GAM predicts that B₃N₂P in I4̄m2, no. 119 has a static dielectric constant κ of 10.

r²SCAN predicts that ZrMo₂C₂ in Immm, no. 71 has a dimensionless electron–phonon coupling λel-ph of 0.714 and a conduction-electron mean free path at 300 K of 3.712 nm.

PBEsol gives CdTe in P4₂/mnm, no. 136 (remark: doubtful: two programs disagree under PBEsol) an average high-frequency dielectric constant of 8.179 and an orientationally averaged refractive index in the long-wavelength limit of 2.860. In the lab, CdTe (F-43m) shows an electronic permittivity of 7.2 (optical dielectric constant) and a refractive index of 2.8 (at 1060 nm, 298 K).

PET-OMat-S (machine-learned potential) predicts that SrMgPdGe₂ in I4̄m2, no. 119 (under +1.5% shear between [100] and [001]) has a lowest Γ-point phonon frequency excluding acoustic modes (imaginary reported as negative) of 85.56 cm⁻¹.

HSE06 predicts that Cd₃Be₂S₄Se in R3m, no. 160 has a density of 4.370 g/cm^3, a nearest-neighbor distance averaged over all atoms of 2.312 Å, an a-axis lattice constant of 3.877 Å, a cell parameter along the c axis of 49.25 Å and a ⟨dNN⟩ (Be site, 4-fold coordination) of 2.256 Å.

PBEsol predicts that fluorite-type PtSn₂ (remark: without LO-TO splitting) has a maximum zone-center phonon frequency (no LO-TO splitting) of 143 cm⁻¹.

HSE06 predicts that YBiCu₂O₄ in P3̄m1, no. 164 (1/1 superlattice) has a formation energy of -1.7 eV per atom.

r2SCAN+rVV10 gives WCo₂ in Fd3̄m, no. 227 (constrained to the TaCo₂ lattice) a net magnetization of 1.4 Bohr magnetons per atom.

vdW-DF3-opt2 gives Ti₈Mo₂NiPt in I4/mmm, no. 139 (remark: doubtful: the cell and its end members may not have kept one structure) an enthalpy of mixing ΔH_mix from the P4/mmm end members Ti₄MoNi and Ti₄MoPt of -3.042 meV per atom.

HSE06 gives TiAg2Al in Fm-3m (remark: without LO-TO splitting) a maximum zone-center phonon frequency (no LO-TO splitting) of 231 cm⁻¹.

r²SCAN gives MgZrNi₂ in Fm3̄m, no. 225 an a-axis lattice constant of 6.208 Å, a density of 6.465 g/cm^3, a nearest-neighbor distance averaged over all atoms of 2.688 Å, a shortest Ni–neighbor distance in the first coordination shell of 2.688 Å and a largest Ni–ligand distance in the first coordination shell of 2.688 Å.

PBEsol predicts that rock-salt TaC in Fm-3m (-1.5% biaxial strain in the (110) plane, other dimensions held) (remark: without LO-TO splitting) has a maximum zone-center phonon frequency (no LO-TO splitting) of 613 cm⁻¹.

r2SCAN+D3(BJ)-ATM gives ordered CdSe₀.₂Te₀.₈ in R3m, no. 160 an atomic volume of 33 Å³/atom.

PBEsol predicts that hcp Al in P6₃/mmc, no. 194 (+1.6% axial strain along [0001] at fixed cross-section) has a density of states N(E) averaged over approximately EF ± 0.2 eV of 0.414 states/eV per atom, an average vF of 15.18 10⁵ m/s and a uniaxial normal stress (compression negative) of 1.800 GPa.

r²SCAN predicts that RbK₂OCl in P4/mbm, no. 127 has a lowest Γ-point phonon frequency excluding acoustic modes (imaginary reported as negative) of 29.81 cm⁻¹, an average high-frequency dielectric constant of 2.617 and an orientationally averaged refractive index in the long-wavelength limit of 1.618.

r²SCAN gives Al3NP2 in P3m1 (-3% biaxial strain in the (0001) plane) an energy relative to the unstrained structure of 22.26 meV per atom and a mean in-plane stress (negative in compression) of -7.295 GPa.

PET-MAD-S 1.6 (machine-learned potential) predicts that stannite Cu₂ZnGeSe₄ (-2.4% axial strain in the [100] direction) has an atomic volume of 22 Å³/atom. As measured, unstrained Cu2ZnGeSe4 (I-42m) has a volume of 21.73 Å³/atom (diffraction).

PBEsol on HSE06 bands+SOC predicts that ordered Ga₀.₅Al₀.₅N in P3m1, no. 156 has a one-third of the trace of the electron mobility tensor at 300 K of 1156 cm²/Vs, an electron mobility perpendicular to the c axis at 300 K of 1235 cm²/Vs and an electron mobility parallel to c at 300 K of 997.9 cm²/Vs. Measurements on Ga0.5Al0.5N (alloy, P63mc) find an electron mobility of 74 cm²/(V s) (film, 4.4e+18 carriers per cm³, n-type, Si-In co-doped) and an electron mobility of 33.6 cm²/(V s) (film, doped, 1.4e+18 carriers per cm³, 295 K, Hall mobility, van der Pauw Hall effect).

r²SCAN predicts that BeGaAlTe4 in I-4 (+0.8% biaxial strain in the (001) plane) has an atomic volume of 29 Å³/atom.

PET-OMat-S (machine-learned potential) predicts that HfTiIr4Zn2 in P4/mmm (remark: without LO-TO splitting) has a maximum zone-center phonon frequency (no LO-TO splitting) of 290 cm⁻¹.

PET-OMat-S (machine-learned potential) predicts that AuInSn2 in P4/mmm has an atomic volume of 25 Å³/atom.

SevenNet-0 (machine-learned potential) predicts that SrAuO₂ in R3̄m, no. 166 has a largest normal-mode wavenumber at the simulation cell's Brillouin-zone center of 564.3 cm⁻¹.

PET-MAD-S 1.6 (machine-learned potential) predicts that Ti3Cu in Pm-3n has an atomic volume of 15 Å³/atom. Experiment gives Ti3Cu (P4/mmm) a volume of 15.53 Å³/atom (diffraction).

HSE06 predicts that Ba₂SiO₄ in P2₁/m, no. 11 has a calculated VBM–CBM gap of 6.0 eV.